DFT results

PBEsol gives the orthorhombic CaCl2(010) surface (space group Pnnm) (16.2 Å film) (remark: doubtful: it includes the strain energy of another functional's geometry) a surface energy σ of 0.28 J/m².

MACE-MPA-0 (machine-learned potential) gives a neutral S vacancy (next to 2 Sn and 1 Ti) in HfTiSn2S8 (space group C2/m) (24-atom cell, from the pure elements) a formation enthalpy of 0.94 eV.

r2SCAN predicts that N substituting for O in ZnO (space group F-43m) (6.25% N) has a lattice parameter a of 4.561 Å, an average distance from the dopant site to its 4 nearest neighbors of 1.936 Å and a relative variation of the volume per atom of -0.159 %.

r2SCAN predicts that a substitutional potassium impurity at the barium site in BaFe2PAs (space group I4mm) (1 in 5) has a lattice parameter a of 3.829 Å, a unit-cell edge length c of 12.67 Å, an average distance from the dopant site to its 22 nearest neighbors of 3.651 Å and a relative variation of the volume per atom of -0.096 %.

PBE gives the (11-20) surface of Cd2SSe (space group P3m1) (4.2 Å film) a calculated energy gap of 2.28 eV.

PBE gives the (100) surface of NaTaO3 (space group Cmcm) (10.8 Å film) an EA of 3.54 eV.

r2SCAN predicts that MgO has a volume per atom of 9.3 Å³/atom. When it is measured, the volume is 9.34 Å³/atom (300 K, diffraction).

LDA gives a substitutional manganese impurity at the cobalt site in CoNiB (space group Ima2) (25% Mn) an electronic DOS in a window of about ±0.4 eV centered on the Fermi energy of 0.931 states/eV per atom, a spin polarisation near the Fermi level of -14.66 %, a net spin magnetic moment per cell of 4.141 Bohr magnetons and a largest single-site spin moment (m_max) of 2.536 Bohr magnetons.

LDA predicts that YNbO4 (space group P2/c) (remark: doubtful: it includes the strain energy of another functional's geometry) has an E_f of -3.62 eV per atom.

AM05 predicts that Pt has an electronic DOS in a window of about ±0.4 eV centered on the Fermi energy of 1.552 states/eV per atom.

PBEsol gives the NaAsF6(001) surface (space group Fm-3m) (8.1 Å film) an ionization energy of 9.84 eV.

r2SCAN gives a substitutional hafnium impurity at the niobium site in NbW2CrP2 (space group P4mm) (1 in 4) an electronic DOS in a window of about ±0.4 eV centered on the Fermi energy of 0.462 states/eV per atom.

PBEsol gives BaSrTi2O6 (space group R3m) a lattice parameter a of 5.573 Å and a unit-cell edge length c of 13.68 Å.

PBE predicts that the (110) surface of LiRuGa2 (space group Fm-3m) (8.6 Å film) has an electronic DOS in a window of about ±0.2 eV centered on the Fermi energy of 0.389 states/eV per atom.

optB88-vdW predicts that AlB3N2P2 (space group P21/m) has a harmonic average of the effective mass of holes over crystal directions of 0.490 m₀.

LDA gives the HfO2(100) surface (space group P42/nmc) (19.5 Å film) a calculated smallest valence-to-conduction band gap at the same k-point of 3.691 eV. Experimentally, bulk HfO2 (monoclinic, P21/c) has a smallest direct gap of 5.61 eV (powder, 300 K, diffuse reflectance).

PBEsol predicts that W2MoReS8 (space group Pm) (remark: doubtful: it includes the strain energy of another functional's geometry) has an E_f of -0.77 eV per atom.

PET-OMat-S (machine-learned potential) predicts that the (010) surface of In2AlN3 (space group Imm2) (20.3 Å film) has a surface energy σ of 1.48 J/m².

PBE gives the (010) surface of CrAs (space group Pnma) (5.4 Å film) an electronic DOS in a window of about ±0.4 eV centered on the Fermi energy of 0.663 states/eV per atom, a spin polarisation near the Fermi level of 40.68 % and a largest single-site spin moment (m_max) of 2.861 Bohr magnetons.

PBEsol gives the ThOS(100) surface (space group P4/nmm) (3.9 Å film) an ionization energy of 6.50 eV.

PBEsol gives a neutral vacancy in diamond cubic Sn (32-atom cell) a mean outward displacement of first-shell atoms from the defect site of -0.648 Å and a maximum host-atom displacement of 0.648 Å.

PBEsol gives Nb2CN (space group P4/mmm) (remark: doubtful: the cell and its end members may not have kept one structure) a mixing energy relative to NbC and NbN in the Fm-3m structure of -6.811 meV atom⁻¹.

r2SCAN predicts that the clinoenstatite-type MgGeO3(001) surface (10.2 Å film) has an ionization energy of 6.66 eV.

AM05 gives a substitutional bismuth impurity at the manganese site in MnAl2O4 spinel (1 in 8) a calculated largest Eg near the Fermi energy of 2.176 eV and a calculated energy separation between the highest filled and lowest empty states of 0.000 eV.

LDA predicts that the (100) surface of PrFe2GaSb (space group I4mm) (8.2 Å film) (remark: doubtful) has a vacuum work function of 4.34 eV.

HSE06@PBE predicts that a two-dimensional structure of BiSbSeTe2 (space group C2/m) (1 layer) has a calculated smallest valence-to-conduction band gap at the same k-point of 1.472 eV.

PBEsol predicts that a (11-20) film of Ta2AsP (about 10 Å thick) has a vacuum work function of 4.28 eV.

PBE predicts that the Au3In2Ga4(10-10) surface (space group P-3m1) (7.7 Å film) has a calculated energy gap of 0.00 eV.

LDA gives Ge3Sb2Se3Te3 (space group Cm) a harmonic average of the effective mass of holes over crystal directions of 0.269 m₀.

PBEsol predicts that the SnGe4Si(010) surface (space group Imm2) (6.2 Å film, hydrogen-capped) has a slab thickness between the outermost non-H nuclei of 4.125 Å and a shortest distance between non-H atoms of 2.427 Å.

SevenNet-0 (machine-learned potential) predicts that a substitutional tungsten impurity at the vanadium site (5-fold site) in AlVC2 (space group P3m1) (under +2% of biaxial strain in the (0001) plane (on the ordered crystal's own axes), 1 in 8) has an energy of substitution of 0.39 eV.

PBEsol+D3 predicts that Zn3SeTe2 (space group P3m1) has a bulk modulus of 55 GPa.